Crystal, Space group, Case, Method, Remark, Result, measured
C11b PdTi2, -, "Bi at the Ti position (Bi(Ti)), with 25% bismuth", optB88-vdW, -, DOS near EF (about ±0.4 eV) 0.997 states/eV per atom, -
CaAuIn2, Cmcm, -, vdW-DF-cx, doubtful, DOS near EF (about ±0.2 eV) 0.326 states/eV per atom, -
TiZrSe2Te2, -, nanosheet, r²SCAN, -, electron work function 5.15 eV, -
KAsF6, C2/m, "(010) surface, 11.5 Å film", HSE, -, average nearest-neighbour interatomic distance 1.855 Å; film thickness (nucleus to nucleus) 10.37 Å; shortest interatomic contact 1.720 Å, -
tetragonal dihafnium silicide, "I4/mcm, no. 140", "Ga at the Hf position (Ga(Hf)), sublattice concentration 1/16", r2SCAN+rVV10, -, DOS near EF (about ±0.4 eV) 0.464 states/eV per atom, -
tetragonal AgLa2Sr, "P4mm, no. 99", "neutral La-on-Sr antisite defect (La(Sr)), 32-atom simulation cell", GGA-PBEsol, -, DOS near EF (about ±0.4 eV) 1.202 states/eV per atom, -
tetragonal GaInCuAgSe4, "I-4, no. 82", "Hg at the In position (Hg(In)), sublattice concentration 1/4", r2SCAN-L, doubtful: it includes the strain energy of another functional's geometry, ΔE_sub 1.51 eV, -
rutile-like cobalt dicyanamide, -, "Se at the N position (Se(N)) (next to 1 C), sublattice concentration 1/24", HSE, -, ΔE_sub 2.19 eV, -
orthorhombic AlPt5, "Cmmm, no. 65", -, PET-MAD-S 1.6 (machine-learned potential), -, compression modulus 214 GPa, -
Al2Co2Ti, -, "(100) thin film, ≈11 Å thick, Al → Ru substitution at the outermost Al sites", r²SCAN, -, calculated E_gap 0.00 eV, -
rhombohedral TlSbO3, "R-3, no. 148", "neutral Tl-site vacancy (V(Tl)), vs. pure elements, 30 atoms/cell", r²SCAN, -, energy of formation 3.13 eV, -
Ba3SiS5, P-43m, -, r²SCAN, -, average volume per atom 31.5 Å3/atom, Ba3SiS5 (Pnma): volume = 27.44 Å³/atom (diffraction)
akimotoite (magnesium metasilicate), "R-3, no. 148", "Ca at the Mg position (Ca(Mg)), sublattice concentration 1/8", HSE, -, calculated largest gap near EF 7.900 eV; calculated energy gap between occupied and unoccupied states 7.900 eV, "undoped MgSiO3 (enstatite, Pbca): band gap = 8.8 eV (300 K, normal-incidence specular reflectance)"
(001) monoclinic GaZn2Ag8 surface, "C2/m, no. 12", t_film = 12.2 Å, SOGGA, -, electron work function 4.16 eV, -
tetragonal SnRh4Sc5, "P4/mmm, no. 123", -, r²SCAN, -, DOS near EF (about ±0.2 eV) 0.326 states/eV per atom, -
cubic nickel digermanide, "Fm-3m, no. 225", -, r²SCAN, -, a 5.677 Å; crystal density 7.402 g/cm³; average nearest-neighbour interatomic distance 2.458 Å; shortest interatomic contact 2.458 Å, -
tetragonal Y4SiGeS2, "I-4m2, no. 119", -, MACE-MPA-0 (machine-learned potential), without LO-TO splitting, top zone-centre optical mode 282 cm⁻¹, -
Ca2AgO6At, R3, "Te substituting for At, 1 in 4", r²SCAN, -, ΔE_sub -2.94 eV, -
(101) tetragonal Mo6W surface, "I4/mmm, no. 139", t_film = 9.3 Å, optB88-vdW, -, electron work function 3.36 eV, -
Rh3CuZn2, Cmmm, -, HSE, doubtful: it includes the strain energy of another functional's geometry, heat of formation -0.28 eV per atom, -
tetragonal Rh2ScSi, "I4/mmm, no. 139", "neutral Sc-on-Rh antisite defect (Sc(Rh)), 32-atom simulation cell", r²SCAN, -, average nearest-neighbor outward relaxation at the defect site 0.063 Å; max. displacement of host atoms 0.183 Å, -
tetragonal Ni2Ta3, "I4/mmm, no. 139", "neutral Ta-site vacancy (V(Ta)) (13-fold site), 25-atom cell, Ta-rich growth conditions", r2SCAN+SOC, -, energy of formation 3.58 eV, -
wurtzite-stannite CdCu2SiSe4, -, "O at the Se position (O(Se)) (site 2 of 3), sublattice concentration 1/16", HSE, -, calculated largest gap near EF 1.571 eV; calculated energy gap between occupied and unoccupied states 1.571 eV, -
trigonal Sn2Al3ZnCa3, "P31m, no. 157", "Sb at the Sn position (Sb(Sn)), sublattice concentration 1/12", HSE, -, ΔE_sub -0.58 eV, -